Calculated properties

| crystal | symmetry | system | functional | remark | result | experiment |
|---|---|---|---|---|---|---|
| C14 Laves phase KAu2 | P6_3/mmc | - | GGA-PBEsol | doubtful: it includes the strain energy of another functional's geometry | formation energy -0.22 eV atom⁻¹ | - |
| ZnBi2Se4 | R-3m | sheet, 1 layer | PET-OMAD-S+D3(BJ) (machine-learned potential) | - | cleaving energy 0.69 J/m² | - |
| MoSeS | P-3m1 | Sb substituting for S (site 1 of 2), 1 in 12 | PBE+rVV10L | - | calculated widest band gap in the vicinity of the Fermi level 0.326 eV; calculated gap between the highest occupied and lowest unoccupied levels 0.000 eV | MoSeS (Janus 1H monolayer, P3m1): optical gap 1.75 eV (monolayer, 77 K, photoluminescence) |
| Ga3Al2Sb5 | R3m | - | SevenNet-0 (machine-learned potential) | - | volume per atom 30.2 Å³ per atom | - |
| Cd5S2SeTe2 | Cm | neutral sulfur interstitial, 30-atom host supercell | r²SCAN | - | largest displacement of a host atom 0.931 Å | - |
| (10-10)-oriented CsTlI2 surface | P-3m1 | 13.5 Å thick film | GGA-PBE | - | ionization energy 5.53 eV | - |
| (11-20)-oriented Ge4Si3C surface | P3m1 | 9.4 Å thick film | r²SCAN | - | electron affinity 4.64 eV | - |
| TiMo3Te8 | Pm | - | GGA-PBE | - | D(E) averaged from about 0.4 eV below to about 0.4 eV above EF 0.485 states/eV per atom | - |
| (11-20)-oriented ScVC2 surface | R-3m | 9.2 Å thick film | WC | - | D(E) averaged from about 0.2 eV below to about 0.2 eV above EF 0.274 states/eV per atom | - |
| Li2AgBr3 | C2/m | (010) surface, 18.0 Å film | PBE+D3 | - | ionization energy 5.72 eV | - |
| NiGa2S4 (nickel gallium sulfide) | C2/m | neutral gallium vacancy, 28-atom host supercell | LDA | doubtful | total magnetization of the cell 1 μB; highest spin magnetic moment among all atomic sites 0.847 μB | - |
| (110)-oriented cubic indium phosphide surface | F-43m | 10.4 Å thick film | HSE06@PBE | - | calculated band gap 1.63 eV | bulk InP (zinc blende, F-43m): band gap 1.34 eV (300 K) |
| Sn3Ge5S4Se4 | Pm | sheet, 2 layers | r2SCAN+rVV10 | doubtful | ionization energy 4.99 eV | - |
| (11-20)-oriented B2AsSb surface | P3m1 | 7.1 Å thick film | SevenNet-0+D3(BJ) (machine-learned potential) | - | surface energy σ 1.16 J/m² | - |
| ZnO | P42/mnm | neutral Li interstitial, 32-atom cell, from the pure elements | r²SCAN | - | defect formation enthalpy ΔHf -0.38 eV | - |
| (100)-oriented TaMo surface | Cmmm | 9.6 Å thick film | GGA-PBE | doubtful: it includes the strain energy of another functional's geometry | surface energy σ 3.27 J/m² | - |
| B20 nickel monosilicide | - | copper at the nickel position, x_Cu = 12.5% | r²SCAN | - | cell parameter a 4.495 Å; mean distance between the dopant and its 7 nearest neighbours 2.465 Å; relative change in mean atomic volume 1.964 % | - |
| HfTi2N3 | P-3m1 | selenium at the nitrogen position (next to 3 Hf and 3 Ti), x_Se = 16.7% | LDA | - | D(E) averaged from about 0.4 eV below to about 0.4 eV above EF 0.430 states/eV per atom | - |
| ScHf5 | P-62m | - | LDA | - | D(E) averaged from about 0.4 eV below to about 0.4 eV above EF 0.834 states/eV per atom | - |
| Nb2W3 | I4/mmm | neutral antisite tungsten on the niobium sublattice, 25-atom host supercell | LDA | - | D(E) averaged from about 0.4 eV below to about 0.4 eV above EF 0.521 states/eV per atom | - |
| (10-10)-oriented CoFe surface | R-3m | 5.7 Å thick film | GGA-PBEsol | - | surface energy σ 2.78 J/m² | - |
| CuZnO2 | P3m1 | F substituting for O (site 2 of 6), 1 in 18 | SevenNet-l3i5 (machine-learned potential) | - | substitution energy E_sub -1.43 eV | - |
| Ag4Pb2HfSnSe8 | C2 | - | SevenNet-l3i5 (machine-learned potential) | - | volume per atom 31.3 Å³ per atom | - |
| NiAs-type platinum monobismuthide | - | - | PET-OMat-S (machine-learned potential) | - | volume per atom 23.6 Å³ per atom | volume 22.13 Å³/atom (diffraction) |
| (010)-oriented MgZnO2 surface | C2/m | 7.5 Å thick film | r2SCAN+D3(BJ) | - | ionization energy 4.91 eV | - |
| (010)-oriented Ni2GeSi surface | P2_1/m | 8.4 Å thick film | LDA | - | work function φ 5.00 eV | - |
| HfTiSe4 | P-3m1 | bromine at the selenium position (next to 3 Ti), sublattice concentration 1/16 | LDA | doubtful: the average over energy may be far from the value at the Fermi level itself, and can even change the other way | D(E) averaged from about 0.4 eV below to about 0.4 eV above EF 0.297 states/eV per atom | - |
| Ga5P2As3 | Cm | neutral As vacancy (site 2 of 3), 30-atom cell | GGA-PBE | doubtful | total magnetization of the cell 0.108 μB; highest spin magnetic moment among all atomic sites 0.015 μB | - |
| grattarolaite (Fe3PO7) | - | neutral copper interstitial defect, 33-atom host supercell | GGA-PBE | not the ground state | largest displacement of a host atom 0.206 Å | - |
| W2MoS3Se3 | Cm | nanosheet, 1-layer | LDA | doubtful | electron affinity 3.81 eV | - |
| (11-20)-oriented BiSbTe surface | P3m1 | 6.6 Å thick film | GGA-PBEsol | - | average nearest-neighbor distance 2.919 Å; distance between the top and bottom atomic planes of the slab 6.918 Å; shortest nearest-neighbor distance 2.843 Å | - |
| InGaAlP3 | Cm | neutral phosphorus vacancy (next to 1 Al, 1 Ga and 2 In), 36-atom host supercell | RPBE | doubtful | total magnetization of the cell 0.444 μB; highest spin magnetic moment among all atomic sites 0.063 μB | - |